DFT results

Crystal & Space group & Method & C44 [GPa] & VRH Poisson's ratio & Longitudinal wave velocity of the polycrystalline aggregate [km s⁻¹] & Polycrystalline transverse sound velocity [km s⁻¹] & Debye temperature from elastic constants [K] & measured \\
\hline
Ca2Sb & I4/mmm & PBEsol & 25.72 & 0.202 & 4.536 & 2.771 & 291.0 & - \\
ZrCoBi & F-43m & PBEsol & 56.12 & 0.279 & 4.687 & 2.595 & 321.0 & Poisson's ratio 0.278 (polycrystal, 295 K, ultrasonic speeds of sound), longitudinal speed of sound 4.613 km/s (polycrystal, 295 K, ultrasonic speeds of sound), transverse speed of sound 2.558 km/s (polycrystal, 295 K, ultrasonic speeds of sound), Debye temperature 314 K (polycrystal, 295 K, from elastic constants, ultrasonic speeds of sound) \\